## hexagonal tripotassium antimonide
PET-OMat-S (machine-learned potential) results
atomic volume: 44.2 A^3/atom
experimental value: volume = 42.02 Å³/atom (diffraction)

## Ge2SnN4 [Cc]
HSE06@PBE results
theoretical energy band gap: 1.83 eV

## wurtzite aluminium nitride, (10-10) slab, thickness t = 10.8 Å
r²SCAN results
CBM depth below vacuum: 2.74 eV
experimental value: AlN (P63mc): electron affinity = 1.9 eV

## FeI2 [P-3m1]
GGA-PBEsol results
DOS within ~0.2 eV of EF: 1.458 states/eV per atom
mean carrier speed at the Fermi energy: 0.714 10⁵ m/s
spin polarization near the Fermi level: -100 %
max. atomic spin moment ms: 3.278 μ_B
experimental value: ordered moment = 3.7 μB (CdI2 type, for Fe)

## Hf2TiZrO8 [#111]
r²SCAN results
remark: doubtful: the cell and its end members may not have kept one structure
alloy formation enthalpy from the P-42m parent compounds Hf3ZrO8 and Ti3ZrO8: -30.91 meV atom⁻¹

## Hf3W3C2N4 [#150]
PET-OMAD-S (machine-learned potential) results
E_f: -0.86 eV per atom

## SnCuO2 [#6], neutral vacant O site (site 1 of 6), pure-element reservoirs, 24-atom supercell
GGA-PBE results
formation enthalpy: 2.36 eV

## Hf3ZrSe8 [P2/m], sheet, 1 layer
rev-vdW-DF2 results
theoretical Eg^dir: 0.525 eV

## trilithium antimonide [#71]
GGA-PBEsol results
atomic volume: 17.1 A^3/atom
experimental value: Li3Sb (Fm-3m): volume = 17.64 Å³/atom (diffraction)

## ordered CoGe0.5Si0.5 [#4], (001) slab, thickness t = 9.1 Å
GGA-PBE results
surface energy: 1.81 J/m2

## MgCuO2 [#31], (100) slab, thickness t = 8.3 Å
GGA-PBE results
E_vac − EF: 5.04 eV

## PbBi2Te4, free-standing 2D crystal
PW91 results
theoretical energy band gap: 1.00 eV

## SnPbO2 [#129], free-standing 2D crystal, 3 ML
LDA results
remark: doubtful
valence band maximum below the vacuum level: 3.78 eV

## BiIn2SbTe6, free-standing 2D crystal
HSE06 results
remark: doubtful
CBM depth below vacuum: 5.06 eV

## CaPd2Si2 [#139]
GGA-PBEsol results
a-axis lattice constant: 4.160 Å
lattice constant c: 9.863 Å
calculated density: 6.015 g/cc
mean nearest-neighbor separation: 2.563 Å
min. internuclear distance: 2.382 Å
experimental value: a = 4.22, c = 9.77 Å

## CoFe, (010)-oriented slab, around 8 Å thick, {110} surface in the parent cubic setting
optB86b-vdW results
magnetization M: 2.19 μ_B/atom